First-principles data

Formula & Space group & Case & Functional & Remark & Result & lab value \\
\hline
trigonal Cr$_2$Ge$_2$O$_5$ & P$\bar{3}$m1, #164 & - & MS2 & - & density of states within about 0.2 eV of the Fermi level 0.362 states/eV per atom; spin polarisation near the Fermi level 56.55 %; largest spin moment on one atom 2.276 μB & - \\
YGa2N3 & P-3m1 & - & PET-MAD-S 1.6+D3(BJ) (machine-learned potential) & - & bulk modulus 215 GPa & - \\
monoclinic HfNiSi$_4$Ti$_2$ & Pm, #6 & - & PET-OMat-S (machine-learned potential) & - & lowest optical phonon at the zone centre (negative if imaginary) 98.13 cm⁻¹ & - \\
monoclinic GaN$_2$OTa & C2/m, #12 & - & DFT-PBEsol & - & hole mass (harmonic mean over directions) 0.721 m_e & - \\
half-Heusler YNiBi & F-43m & - & BLYP & - & Poisson's ratio (Hill average) 0.270; longitudinal speed of sound in a polycrystal 4.030 km/s; transverse speed of sound in a polycrystal 2.262 km/s; elastic Debye temperature 261.1 K & - \\
K2SnCl6 & Fm-3m & +2.4% uniaxial strain along [110], other dimensions held & GW (G0W0 from PBE) & - & calculated smallest direct gap 4.737 eV & - \\
monoclinic FeP$_8$V & C2/c, #15 & - & DFT-PBE & - & volume 15.4 Å³/atom & - \\
rhombohedral CrCuF$_{12}$Li$_6$ & R$\bar{3}$, #148 & - & PBE+U & - & volume 10.7 Å³/atom & - \\
orthorhombic Al$_{12}$MoNbTi$_2$ & Pmmm, #47 & - & PET-OMAD-S (machine-learned potential) & without LO-TO splitting & top optical phonon 358 cm-1 & - \\
rhombohedral AsISn$_2$ & R$\bar{3}$m, #166 & - & vdW-DF-cx & doubtful & density of states within about 0.2 eV of the Fermi level 0.122 states/eV per atom & - \\
orthorhombic Mo$_3$S$_8$W & Pmm2, #25 & +2% isotropic strain within the (010) plane & r2SCAN+D3(BJ) & - & lattice constant a 3.233 Å; lattice constant b 12.25 Å; lattice constant c 5.598 Å; density 5.455 g/cm³; mean distance to the nearest neighbour 2.414 Å; shortest distance from W to its first shell of neighbours 2.409 Å & - \\
orthorhombic CoFe$_2$Ni$_4$Pd & Pmmm, #47 & - & EAM (force field) & - & bulk modulus 154 GPa & - \\
trigonal Al$_5$GaN$_6$ & P3m1, #156 & - & SevenNet-0 (machine-learned potential) & - & energy of formation -1.29 eV/atom & - \\
MgCo2O3 & P3m1 & - & MACE-MPA-0 (machine-learned potential) & - & lowest optical phonon at the zone centre (negative if imaginary) 62.39 cm⁻¹ & - \\
YPt2Ga2 & I4/mmm & -4.5% biaxial strain in the (110) plane & DFT-PBE & - & volume 18.7 Å³/atom & - \\
tetragonal FeO$_{10}$Sr$_4$V$_2$ & I4/mmm, #139 & - & PBE+U & - & energy of formation -2.79 eV/atom & - \\
tetragonal Ba$_3$O$_9$TaTi$_2$ & P4/mmm, #123 & [110] axis strained uniaxially by +3% & DFT-PBE & - & mean transverse strain -0.739 % & - \\
Ga2NP & P3m1 & on the lattice of Al2NP & DFT-PBE & - & density of states within about 0.2 eV of the Fermi level 0.077 states/eV per atom & - \\
trigonal S$_2$Se$_2$TiW & P3m1, #156 & - & rev-vdW-DF2 & - & lattice constant a 3.348 Å; lattice constant c 12.18 Å; density 6.376 g/cm³; mean distance to the nearest neighbour 2.462 Å; shortest distance from Se to its first shell of neighbours 2.547 Å; longest distance from Se to its first shell of neighbours 2.576 Å & - \\
W2Mo2S7Se & P3m1 & +1% biaxial strain in the (0001) plane & DFT-PBEsol & - & mean electron mass 0.60 m_e & - \\
rhombohedral AlAuClN & R3m, #160 & - & PBE+D3(BJ) & - & density of states within about 0.2 eV of the Fermi level 0.524 states/eV per atom; mean Fermi velocity 2.066 10⁵ m/s & - \\
B33 HfPt & Cmcm, #63 & - & DFT-PBEsol & - & volume 18.2 Å³/atom & HfPt (Pm-3m): volume 16.85 Å³/atom (diffraction) \\
palladium & - & -3% biaxial (001) strain at constant perpendicular cell length & MEAM (force field) & - & energy relative to the unstrained cell 38.16 meV/atom; mean in-plane stress, positive in tension -15.16 GPa & - \\
rhombohedral Al$_2$CaO$_6$Zr & R32, #155 & - & DFT-r2SCAN & doubtful & mean electron mass 1.40 m_e & - \\
B2 LiMg & - & under 3 GPa & DFT-PBE & - & lattice constant a 3.323 Å; density 1.413 g/cm³; mean distance to the nearest neighbour 2.878 Å; shortest distance from Mg to its first shell of neighbours 2.878 Å; longest distance from Mg to its first shell of neighbours 2.878 Å; change in volume -9.225 % & - \\
cubic GeSi$_7$ & P$\bar{4}$3m, #215 & - & DFT-HSE06 & - & calculated smallest direct gap 1.126 eV & - \\
orthorhombic MgO$_5$TiZr & Amm2, #38 & [100], [010] shear strain component = +4.5% & CHGNet 0.3.0 (machine-learned potential) & - & energy relative to the unstrained cell 4.449 meV/atom; shear stress 2.465 GPa & - \\
rhombohedral rubidium hexafluorophosphate & R$\bar{3}$, #148 & - & r2SCAN+D4 & - & energy of formation -3.05 eV/atom & - \\
tetragonal LaO$_4$PbSc & I4mm, #107 & - & SevenNet-0+D3(BJ) (machine-learned potential) & - & energy of formation -2.87 eV/atom & - \\
trigonal Al$_2$Ga$_2$La & P$\bar{3}$m1, #164 & - & DFT-PBE & - & volume 23.2 Å³/atom & - \\
ilmenite silver antimonate & - & - & DFT-PBE & doubtful & energy of formation -0.94 eV/atom & - \\
tetragonal CuRu$_2$ & P4/mmm, #123 & - & PET-OMat-S (machine-learned potential) & - & volume 15.5 Å³/atom & - \\